At the LDA level, tetragonal RbH2PO4 shows a V/N of 12.2 Å³/atom. As measured, RbH2PO4 (Fdd2) has a volume of 13.04 Å³/atom (diffraction).